Computed values

| formula | symmetry | system | method | remark | result | observed |
|---|---|---|---|---|---|---|
| full-Heusler Co2FeAl | - | -3% biaxial strain in the (001) plane | DFT-LDA | - | mean density of states in a window of roughly ±0.2 eV centred on EF 0.692 states/eV per atom; Fermi-surface average of vF 2.848 10⁵ m/s; spin polarization near the Fermi level -38.14 %; maximum spin magnetic moment on a single atom 2.508 Bohr magnetons; strain-induced change in total energy 16.17 meV/atom; average of the two in-plane principal stresses (tension taken as positive) -5.848 GPa | CoFe0.5Al0.5 (Pm-3m): ordered moment 2.68 μB (film, 10 nm, for Fe, 300 K, XMCD sum rules) |
| tetragonal AgCu8 | #139 | - | EAM (force field) | - | elastic tensor component C44 72.08 GPa; Hill-averaged Poisson ratio 0.348; polycrystalline longitudinal elastic wave velocity vl 4.742 km s⁻¹; transverse wave speed cT in a polycrystalline solid 2.287 km s⁻¹; elastic Debye temperature θD 330.0 K | - |
| BaCdGaGe2 | I-4m2 | - | optPBE-vdW | - | volume 25.6 Å³ per atom | - |
| Nb2MoS5Se | Cm | - | rVV10 | - | volume 19.9 Å³ per atom | - |
| tetragonal Sr2Mn2OTe2F2 | #139 | - | EV93 | - | total magnetic moment per atom 0.00 μ_B/atom | - |
| tetragonal bismuth oxytelluride | #139 | -1.6% biaxial strain in the (001) plane | HSE06 hybrid DFT | - | strain-induced change in total energy 6.286 meV/atom; average of the two in-plane principal stresses (tension taken as positive) -3.141 GPa | - |
| trigonal GaInAsSb | #156 | +0.75% biaxial strain in the (11-20) plane | r2SCAN meta-GGA | - | lowest Γ-point phonon frequency excluding acoustic modes (imaginary reported as negative) 27.63 cm-1 | - |
| monoclinic HfZrPtTe6 | #8 | - | BLYP | doubtful: it includes the strain energy of another functional's geometry | enthalpy of formation -0.60 eV/atom | - |
| orthorhombic MgTaAu2 | #47 | - | r2SCAN meta-GGA | - | transverse wave speed cT in a polycrystalline solid 1.879 km s⁻¹; elastic Debye temperature θD 242.5 K | - |
| fluorite-type cobalt disilicide | #225 | +4.5% shear strain between [110] and [001] | HLE17 | - | mean density of states in a window of roughly ±0.2 eV centred on EF 0.345 states/eV per atom; Fermi-surface average of vF 7.492 10⁵ m/s | - |
| TaNb4Mo | Cmmm | - | rVV10 | - | volume 18.3 Å³ per atom | - |
| tetragonal K4Li4Se3S | #107 | - | PET-OMAD-S (machine-learned potential) | - | volume 23.1 Å³ per atom | - |
| SrTaP2O8 | C2/m | -2% biaxial strain in the (001) plane | HSE06 hybrid DFT | - | volume 13.5 Å³ per atom | - |
| CsWBr6 | R-3m | - | r2SCAN+SOC | - | calculated band gap 0.00 eV | - |
| trigonal Ga3AlP2Bi2 | #156 | - | HSE06 hybrid DFT | - | mean density of states in a window of roughly ±0.2 eV centred on EF 0.046 states/eV per atom | - |
| Y3AuAl3Ge2 | P-62m | - | DFT (PBEsol) | - | lowest Γ-point phonon frequency excluding acoustic modes (imaginary reported as negative) 71.09 cm-1; phonon contribution to the basal-plane electrical resistivity at 300 K 65.10 micro-ohm cm; phonon-limited electrical resistivity ρc at 300 K 132.3 micro-ohm cm; electron-phonon mass enhancement parameter λ 0.759; mean free path of electrons at 300 K 3.071 nm | - |
| Mg2Sc2Cd3Zn | P-4m2 | - | r2SCAN+SOC | - | mean density of states in a window of roughly ±0.2 eV centred on EF 0.348 states/eV per atom | - |
| CsTlInNbTe4 | I222 | - | DFT-LDA | - | calculated lowest direct band-gap energy E_dir 1.293 eV | - |
| orthorhombic GaAl4Sb5 | #44 | - | PET-MAD-S 1.6 (machine-learned potential) | - | volume 29.4 Å³ per atom | - |
| orthorhombic Mg2Zn2S3Te | #38 | - | MACE-MPA-0 (machine-learned potential) | - | lowest Γ-point phonon frequency excluding acoustic modes (imaginary reported as negative) 43.91 cm-1 | - |
| orthorhombic silicon disulfide | - | - | RPA@r2SCAN | - | enthalpy of formation -0.87 eV/atom | formation enthalpy -250.6 kJ/mol (298 K) |
| monoclinic Sc2SiGeO7 | #8 | - | HSE06 hybrid DFT | - | calculated lowest direct band-gap energy E_dir 6.629 eV | - |
| V2Se3Te | P-6m2 | - | PBEsol+SOC | - | mean density of states in a window of roughly ±0.4 eV centred on EF 0.551 states/eV per atom; maximum spin magnetic moment on a single atom 0.954 Bohr magnetons; magnitude of the largest atomic orbital magnetic moment 0.014 Bohr magnetons | - |
| orthorhombic YTiB4 | #71 | - | r2SCAN meta-GGA | - | mean density of states in a window of roughly ±0.2 eV centred on EF 0.236 states/eV per atom; polarization-averaged intraband plasma energy 4.787 eV; product of resistivity and electron mean free path, averaged over directions 13.38 10⁻¹⁶ Ω m² | - |